Lu2Si2O7 (lutetium disilicate) (space group C2/m), on the lattice of Sc2Si2O7 by DFT (PBE) => theoretical band gap 5.00 eV; vs experimental value: unstrained Lu2Si2O7 (C2/m): optical gap 7.15 eV (10 K, exciton peak in synchrotron VUV luminescence excitation)
Al2PAs (space group R3m) by WC => mean electron effective mass 0.32 m_e
Al2S3 (dialuminum trisulfide) (space group R-3) by DFT (PBEsol) => theoretical band gap 2.18 eV; vs experimental value: Al2S3 (α, P61): band gap 4.1 eV (300 K)
Pb2SSe (space group R-3m), +4.5% biaxial strain in the (0001) plane, other dimensions held by DFT (PBE) => lowest optical phonon at the zone centre (negative if imaginary) -66.77 cm⁻¹
ZrSi4C5 (space group P3m1) by MACE-MPA-0 (machine-learned potential) => formation energy -0.09 eV/atom
PdFe5 (space group P-6m2), on the lattice of PdNi5 by LDA (VWN) => net magnetic moment 2.07 μB/atom
h-magnesium monoxide (space group P63/mmc), at 4 GPa by DFT (LDA) (remark: without LO-TO splitting) => highest zone-center phonon frequency 573 cm-1; vs experimental value: MgO (rocksalt, Fm-3m) at ambient pressure: highest zone-centre phonon 396 cm⁻¹ (single crystal, 300 K, infrared spectroscopic ellipsometry)
Ge3C (space group P3m1) by GFN1-xTB (tight binding) => density of states within about 0.2 eV of the Fermi level 0.090 states/eV per atom
AuInAsCl (space group P3m1) by PBE+D3(BJ) => formation energy -0.12 eV/atom
SrAl2ZrO6 (space group R32), at 12 GPa by LAK => theoretical smallest direct gap 4.229 eV
InGaAlP3 (space group Cm) by GFN1-xTB (tight binding) => volume 23.1 Å³/atom
rock-salt zirconium(IV) carbide (space group Fm-3m), +0.8% biaxial strain in the (110) plane by DFT (PBEsol) => volume 12.9 Å³/atom; vs experimental value: unstrained ZrC (Fm-3m): volume 12.98 Å³/atom (298 K, diffraction)
Sb2SeTe2, free-standing 2D crystal, +3% uniaxial strain along a shortest lattice vector by DFT (r2SCAN) => ionization energy 5.20 eV
chalcopyrite silver aluminium diselenide, -3% biaxial strain in the (110) plane by HSE06@PBE => theoretical band gap 2.19 eV; vs experimental value: unstrained AgAlSe2 (chalcopyrite, I-42d): band gap 2.55 eV
Pt2Ni2GeSi3 (space group Pm) by DFT (LDA) (remark: doubtful: it includes the strain energy of another functional's geometry) => formation energy -0.58 eV/atom
Co2Fe2Ni (space group I4mm) by PET-OMat-S (machine-learned potential) => shear modulus (Hill average) 48.70 GPa, Young's modulus (Hill average) 133.2 GPa
AlB4As5 (space group R3m) by GFN1-xTB (tight binding) => volume 14.6 Å³/atom
HgSc2S4 (space group P-42m) by DFT (PBE) => bulk modulus 27 GPa
TiS2 (titanium disulphide) (space group P-3m1), +2.25% uniaxial strain along [11-20] by PBE+D3(BJ) => mean transverse strain -0.393 %
Nb2CN (space group C2/m), +1.5% uniaxial strain along [100] by DFT (r2SCAN) => longest distance from N to its first shell of neighbours 2.364 Å, mean transverse strain -0.319 %
Sb4P3I3 (space group Pm), at 4 GPa by WC => volume 26.4 Å³/atom
WNI, free-standing 2D crystal, on the lattice of WNBr by MS2 (remark: doubtful) => work function 5.00 eV
MnFe3 (space group C2/m), -1% biaxial strain in the (001) plane by DFT (PBE) (remark: doubtful) => lattice constant a 8.211 Å, lattice constant b 2.450 Å, lattice constant c 4.371 Å, density 8.507 g/cm³, mean distance to the nearest neighbour 2.450 Å, shortest distance from Fe to its first shell of neighbours 2.450 Å
Na2MnV3O8 (space group R3) by DFT (PBE) (remark: not the ground state) => net magnetic moment 0.57 μB/atom